[SevenNet-l3i5 (machine-learned potential)] thorium dodecaboride (space group #225), at a pressure of 2.5 GPa: volume = 8.3 Å3/atom
[MACE-MPA-0 (machine-learned potential)] O6SnSr2Ti (space group #123): volume = 13.0 Å3/atom
[MEAM (force field)] L10 iron platinum (space group #123), +1% isotropic strain within the (001) plane: volume = 13.4 Å3/atom [measured: unstrained FePt (P4/mmm): volume 13.70 Å³/atom (diffraction)]
[SCAN] AsIn3NP (space group #44): volume = 22.5 Å3/atom
[MACE-MPA-0 (machine-learned potential)] LiBiO3 (space group R-3c): volume = 12.5 Å3/atom
[PBE] AuKO6Se (space group #149): volume = 15.4 Å3/atom
[PBE] InN2Sc (space group #156): volume = 15.2 Å3/atom
[PET-OMAD-S (machine-learned potential)] PtZnGa2 (space group P-3m1): volume = 17.4 Å3/atom
[PBE+U] CuGdNb2Pd8 (space group #139): volume = 16.3 Å3/atom
[PBEsol] cuprite (dicopper oxide), +2.4% isotropic strain within the (001) plane: volume = 12.8 Å3/atom [measured: unstrained Cu2O (Pn-3m): volume 12.97 Å³/atom (diffraction)]
[r2SCAN] CoAgAl (space group F-43m) (remark: not the ground state): volume = 17.4 Å3/atom
[PET-OMAD-S (machine-learned potential)] Hf2N5NbZr2 (space group #139), at a pressure of 5 GPa: volume = 11.2 Å3/atom
[PBE+D3(BJ)] Bi5GaSe4Te5 (space group P3m1): volume = 29.8 Å3/atom
[SevenNet-l3i5 (machine-learned potential)] FeMnO6Sr2 (space group #123), -0.75% isotropic strain within the (001) plane: volume = 11.8 Å3/atom
[LDA] BaFCl (space group F-43m): volume = 25.5 Å3/atom [measured: BaFCl (P4/nmm): volume 23.25 Å³/atom (diffraction)]
[PET-OMat-S (machine-learned potential)] BaNiO3-type barium zirconium selenide: volume = 29.0 Å3/atom
[MACE-MPA-0 (machine-learned potential)] Co3RuSi4 (space group #146), +3% isotropic strain within the (0001) plane: volume = 11.9 Å3/atom
[GFN1-xTB (tight binding)] face-centered cubic iridium: volume = 15.2 Å3/atom [measured: volume 14.15 Å³/atom (diffraction)]
[MACE-MPA-0 (machine-learned potential)] GeSn2Te3 (space group #164), +2% isotropic strain within the (0001) plane: volume = 31.2 Å3/atom
[MACE-MPA-0 (machine-learned potential)] O5RbV2 (space group #59): volume = 17.0 Å3/atom
[PBEsol] BaSnGe3O9 (space group P-6c2), at 8 GPa: volume = 14.3 Å3/atom [measured: BaSnGe3O9 (P-6c2) at ambient pressure: volume 15.04 Å³/atom (diffraction)]
[PET-OMAD-S (machine-learned potential)] TaP (space group I41md), -4.5% uniaxial strain along [100]: volume = 15.2 Å3/atom
[MACE-MPA-0 (machine-learned potential)] Cu4Li3NbO8 (space group #12), uniaxial strain ∥ [001]: -2.4%: volume = 10.0 Å3/atom
[GFN1-xTB (tight binding)] wurtzite cuprous chloride: volume = 20.9 Å3/atom [measured: volume 21.25 Å³/atom (diffraction)]
[PBEsol] CuMnO2 (space group #2), +1.5% isotropic strain within the (001) plane: volume = 11.4 Å3/atom [measured: unstrained CuMnO2 (C2/m): volume 11.38 Å³/atom (diffraction)]
[PET-OMat-S (machine-learned potential)] TaTiAl10 (space group P312): volume = 16.3 Å3/atom
[Tersoff (force field)] GeSi7 (space group #160), uniaxial strain ∥ [0001]: -1.5%: volume = 20.2 Å3/atom
[PBEsol] zinc germanium nitride (space group #160), at a pressure of 10 GPa: volume = 10.9 Å3/atom [measured: ZnGeN2 (Pna21) at ambient pressure: volume 11.40 Å³/atom (diffraction)]
[PBEsol] AlN5Sc3Y (space group #8): volume = 11.3 Å3/atom
[rev-vdW-DF2] cubic BZO (space group #221): volume = 15.0 Å3/atom [measured: volume 14.73 Å³/atom (diffraction)]
[PBEsol] CrFeNb2 (space group #123): volume = 14.0 Å3/atom
[PBE] MoO12W3 (space group #75): volume = 13.8 Å3/atom